Simulation summary

r2SCAN predicts that an Al-for-Si substitution in ordered PdNiSi0.5Ge1.5 [No. 6] (substitution level 1/4) has a unit cell dimension a of 5.520 Å, a lattice parameter b of 3.464 Å, a cell length c of 6.050 Å, an average of the 8 shortest interatomic distances from the doping site of 2.581 Å and a ΔV/V (per-atom volumes) of 0.250 %.
r2SCAN predicts that ordered Mg0.4Cd0.6Te [No. 8] has a unit cell dimension a of 7.995 Å, a lattice parameter b of 4.616 Å and a cell length c of 18.98 Å.
PBEsol predicts that ordered InP0.4As0.6 [No. 8] has a unit cell dimension a of 7.340 Å, a lattice parameter b of 4.240 Å and a cell length c of 17.51 Å.
LDA predicts that ordered Hf0.5Ti0.5O2 [No. 7] has a unit cell dimension a of 4.894 Å, a lattice parameter b of 4.909 Å, a cell length c of 5.259 Å, a density of 7.686 g/cm3, an avg. NN distance rNN of 1.898 Å and a conventional-cell β of 96.77 °. When Hf0.5Ti0.5O2 (Pbcn) is measured, the density is 7.21 g/cm³.
PBE gives a Cd-for-In substitution in ordered Hf2In0.5Al0.5C [No. 187] (substitution level 1/4) a unit cell dimension a of 3.294 Å, a cell length c of 14.69 Å, an average of the 12 shortest interatomic distances from the doping site of 3.229 Å and a ΔV/V (per-atom volumes) of 0.068 %.
PBE+D3(BJ) predicts that Mo1 S4 Ta1 [No. 187] (with -1% equibiaxial strain applied parallel to (0001)) has a unit cell dimension a of 3.194 Å and a cell length c of 12.03 Å.
PBEsol predicts that Hf1 N3 Ti1 Zr1 [No. 156] has a unit cell dimension a of 3.139 Å and a cell length c of 7.637 Å.
PBEsol gives As1 Ba1 F1 Zn1 [No. 129] a unit cell dimension a of 4.196 Å, a cell length c of 9.399 Å, a density of 5.953 g/cm3, an avg. NN distance rNN of 2.589 Å and a shortest interatomic distance of 2.572 Å. Measurements on it find a = 4.235, c = 9.543 Å (powder XRD).
r2SCAN gives W3MoSi8 [C2/m] a unit cell dimension a of 9.032 Å, a lattice parameter b of 9.077 Å and a cell length c of 4.515 Å.
PBE predicts that a Pd-for-Rh substitution in Pt2 Rh1 [No. 164] (biaxially strained by +1.5% in the (0001) plane ({111} in cubic notation), substituted fraction 1/9) has a unit cell dimension a of 2.819 Å, a cell length c of 6.701 Å, an average of the 12 shortest interatomic distances from the doping site of 2.794 Å and a ΔV/V (per-atom volumes) of 0.215 %.
PBE predicts that Al1 Ga4 In1 Sb6 [No. 156] has a unit cell dimension a of 4.447 Å and a cell length c of 21.84 Å.
PBE predicts that As5 Cs3 O9 [No. 157] has a unit cell dimension a of 8.719 Å and a cell length c of 6.231 Å. When it is measured, a = 8.455, c = 6.026 Å (diffraction).
PBE gives a Fe-for-Ga substitution (site 2 of 3) in ordered In0.5Ga0.5N [No. 156] (substitution level 1/9) a unit cell dimension a of 3.401 Å, a cell length c of 16.67 Å, an average of the 4 shortest interatomic distances from the doping site of 2.025 Å and a ΔV/V (per-atom volumes) of 0.113 %.
LDA predicts that InGaZnO4 (indium gallium zinc oxide) [No. 160] has a unit cell dimension a of 3.278 Å, a cell length c of 25.48 Å, a density of 6.596 g/cm3, an avg. NN distance rNN of 1.961 Å and a shortest interatomic distance of 1.892 Å. Experimentally, InGaZnO4 (amorphous) has a density of 5.9 g/cm³ (film, X-ray reflectivity).
PBE+D3(BJ) gives Ga1 Sb3 Se2 Te4 [No. 8] a unit cell dimension a of 19.47 Å, a lattice parameter b of 4.123 Å, a cell length c of 7.136 Å, a density of 6.438 g/cm3, an avg. NN distance rNN of 2.855 Å and a conventional-cell β of 96.61 °.
PBE+D3(BJ) gives ordered BiSbS1.5Te1.5 [No. 8] a unit cell dimension a of 15.09 Å, a lattice parameter b of 4.068 Å and a cell length c of 9.121 Å.
r2SCAN predicts that a Te-for-Sb substitution (site 1 of 2) in As2 Ga3 Sb1 [No. 156] (substitution level 1/6) has a unit cell dimension a of 4.134 Å, a cell length c of 20.25 Å, an average of the 4 shortest interatomic distances from the doping site of 2.705 Å and a ΔV/V (per-atom volumes) of 0.858 %.
LDA gives a Zn-for-Al substitution (site 2 of 2) in Al5 Ga1 N6 [No. 157] (20% Zn doping) a unit cell dimension a of 5.376 Å, a cell length c of 5.084 Å, an average of the 4 shortest interatomic distances from the doping site of 1.981 Å and a ΔV/V (per-atom volumes) of 2.023 %.
PBE predicts that Mo3 Ru5 [No. 25] ((001) biaxial strain ε = +3% (a {10-10} plane of the underlying hexagonal structure)) has a unit cell dimension a of 2.857 Å, a lattice parameter b of 9.055 Å and a cell length c of 4.644 Å.
LDA gives a S-for-N substitution in wurtzite H4NF (substitution level 1/6) a unit cell dimension a of 4.490 Å, a cell length c of 7.348 Å, an average of the 4 shortest interatomic distances from the doping site of 1.642 Å and a ΔV/V (per-atom volumes) of 11.44 %.
LDA predicts that As1 Cs2 I1 Mg1 [No. 9] has a unit cell dimension a of 10.41 Å, a lattice parameter b of 14.78 Å, a cell length c of 6.937 Å, a density of 4.101 g/cm3, an avg. NN distance rNN of 3.032 Å and an average bond length from As to its 2 closest atoms of 2.523 Å.
r2SCAN gives a H-for-N substitution (next to 2 Nb and 4 Ti) in N4 Nb1 Ti2 V1 [No. 47] (25% H doping) a unit cell dimension a of 2.973 Å, a lattice parameter b of 4.208 Å, a cell length c of 6.047 Å, an average of the 6 shortest interatomic distances from the doping site of 2.141 Å and a ΔV/V (per-atom volumes) of -1.966 %.
PBE predicts that ordered Sc0.25In0.375Al0.375N [No. 35] has a unit cell dimension a of 6.744 Å, a lattice parameter b of 6.758 Å and a cell length c of 9.469 Å.
PBEsol predicts that an As-for-C substitution in C1 Si2 [No. 164] (substitution level 1/8) has a unit cell dimension a of 3.177 Å, a cell length c of 9.096 Å, an average of the 4 shortest interatomic distances from the doping site of 2.343 Å and a ΔV/V (per-atom volumes) of 3.874 %.